DFT results

Nb₅TaZrN₇ (Cm) by PBE → density of states N(E) averaged over approximately EF ± 0.4 eV 0.370 states/eV per atom
Si₃Ge₂Sn (Imm2) by PET-OMAD-S (machine-learned potential) (remark: without LO-TO splitting) → ω_max(Γ) 457 1/cm
ordered InGa₀.₅Al₀.₅O₃ (Cm) by LDA → calculated Eg^dir 1.913 eV
Cu₂SeBr₂ (Pmmm) by rev-vdW-DF2 → mean atomic volume 26.2 Å3/atom
Sn₂LuKO₆ (Amm2) by PBE → conduction-band effective mass 0.20 mₑ
Ti₃SiO₈ (Cmmm) by PBE (remark: doubtful) → calculated E_gap 1.55 eV
hafnium diselenide, isolated sheet by PBE → ionization potential (IP) 5.56 eV
AlMnLa₂O₆ (P4/mmm) by LDA → mean atomic volume 10.6 Å3/atom
ReMoTe₄ (P6̄m2) by rev-vdW-DF2 → mean atomic volume 25.8 Å3/atom
Si₂GeO₆ (C222), under biaxial strain of +2% in the (001) plane by PBE → longest Si bond length in the first coordination shell 1.631 angstrom, out-of-plane strain ε⊥ for the (001) orientation -2.531 %
SnSi4Ge5 (I-4), -1% uniaxial strain along [100] by PBEsol → calculated E_gap 0.35 eV
NiRu₅ (P6̄m2) by PBE → density of states N(E) averaged over approximately EF ± 0.2 eV 1.002 states/eV per atom, direction-averaged Drude plasma frequency 6.857 eV, in-plane Drude plasma frequency 7.348 eV, Drude plasma frequency for light polarized along c 5.751 eV, directionally averaged resistivity–mean free path product 5.618 10⁻¹⁶ Ω m², in-plane ρλ product 5.013 10⁻¹⁶ Ω m²
CuBr (P63/mmc) by MS2 → mean atomic volume 21.6 Å3/atom [experiment: CuBr (F-43m): volume = 23.03 Å³/atom (diffraction)]
In₂Ba (P4/nmm) by PET-OMAD-S (machine-learned potential) (remark: without LO-TO splitting) → ω_max(Γ) 125 1/cm
Al₂GaB₃N₆ (Cm), uniaxial [010] strain of +1.5%, laterally clamped by r2SCAN+D3(BJ) → calculated E_gap 2.17 eV
In₂GeSiO₇ (Cm), under biaxial strain of -3% in the (001) plane by PBE+D3 → directionally averaged hole effective mass (harmonic mean) 1.808 mₑ